According to GGA-PBEsol, HfSi (Cmmm) (started as Cmmm) has a density of states within about 0.4 eV of the Fermi energy of 0.496 states/eV per atom.
At the DFT-LDA level, CuAu-type BiLi shows an average volume per atom of 22.3 Å3/atom.
According to r²SCAN, fcc iridium (No. 225) has a density of states within about 0.2 eV of the Fermi energy of 0.882 states/eV per atom and an average band velocity magnitude at EF of 8.175 10⁵ m/s.
According to GGA-PBEsol, MoCaSr2O6 (No. 225) (at 1.5 gigapascals) has an average volume per atom of 13.7 Å3/atom. Experiment gives MoCaSr2O6 (P21/c) at ambient pressure a volume of 13.79 Å³/atom (diffraction).
At the DFT-LDA level, a sheet of MoSeTe (+1.2% biaxial strain in its plane) shows an electron effective mass of 0.51 m0.
At the PBE+D3(BJ) level, ReSSe (No. 187) (remark: without LO-TO splitting) shows an ω_max(Γ) of 345 cm⁻¹.
At the HSE06@PBE level, TaNbLi2O6 (No. 146) shows a calculated band gap Eg of 5.99 eV.
At the GGA-PBEsol level, Mg2SiGeO6 (No. 146) shows an electron effective mass of 0.39 m0.
At the PET-OMat-S (machine-learned potential) level, Al2Cu2CoTi (No. 38) shows a Voigt–Reuss–Hill shear modulus of 32.83 GPa, an isotropic Young's modulus in the Voigt–Reuss–Hill (VRH) scheme of 91.01 GPa, a Poisson's ratio (Hill) of 0.386, an isotropic aggregate VP of 5.416 km/s, a transverse acoustic velocity vT in polycrystalline form of 2.334 km/s and a Debye temperature from elastic constants of 332.1 K.
According to PBE+D3(BJ), In5Ga3Se5S3 (Pm) has a directional harmonic mean hole mass ⟨1/mh*⟩⁻¹ of 0.203 m0.
At the GGA-PBEsol level, PtAgCu2 (P2/m) shows an average volume per atom of 13.8 Å3/atom.
At the MACE-MPA-0 (machine-learned potential) level, Cd3MgTe4 (No. 156) shows a bulk modulus of 33 GPa.